Computed values

compound & symmetry & functional & lowest optical phonon frequency at Γ from r2SCAN+U (negative if imaginary) [cm-1] & highest Γ-point phonon frequency without LO-TO splitting (r2SCAN+U) [cm-1] & minimum phonon frequency over cell-doubling q-points calculated with r2SCAN+U (negative values indicate imaginary modes) [cm-1] & imaginary soft-mode frequency from r2SCAN with a Hubbard U correction (most negative value, 0 if none) [cm-1] & maximum phonon frequency (r2SCAN+U) [cm-1] & r²SCAN+U mean phonon frequency ⟨ω⟩ [cm-1] & experimental value \\
\hline
CoVO$_{3}$ & P-1, no. 2 & harmonic phonons (r2SCAN+U, with PBEsol+U's Born charges) & 158 & 702 & 109 & 0 & 772 & 371 & - \\
Ni$_{3}$MnO$_{4}$ & I4/mmm, no. 139 & harmonic phonons (r2SCAN+U, with PBE+U's Born charges) & 170 & 494 & 122 & 0 & 581 & 308 & - \\
o-LiMnO$_{2}$ & - & harmonic phonons (r2SCAN+U, with PBE+U's Born charges) & 94 & 658 & 84 & 0 & 733 & 363 & highest zone-centre phonon 657 cm⁻¹ (powder, Raman) \\
inverse trirutile Cr2WO6 & P42/mnm & harmonic phonons (r2SCAN+U, with PBEsol+U's Born charges) & 96 & 861 & 70 & 0 & 861 & 416 & - \\
cochromite (CoCr$_{2}$O$_{4}$) & - & harmonic phonons (r2SCAN+U, with PBEsol+U's Born charges) & 198 & 686 & 109 & 0 & 694 & 407 & highest zone-centre phonon 687.6 cm⁻¹ (single crystal, 300 K, Raman) \\
Li9Cr2F15 & P-1 & harmonic phonons (r2SCAN+U, with PBEsol+U's Born charges) & 90 & 651 & 49 & 0 & 663 & 329 & - \\
Ni$_{3}$CoO$_{4}$ & R-3m, no. 166 & harmonic phonons (r2SCAN+U, with PBEsol+U's Born charges) & 129 & 561 & 67 & 0 & 570 & 318 & - \\
Li$_{2}$NiO$_{3}$ & C2/m, no. 12 & r2SCAN+U, harmonic & 218 & 651 & 96 & 0 & 697 & 430 & - \\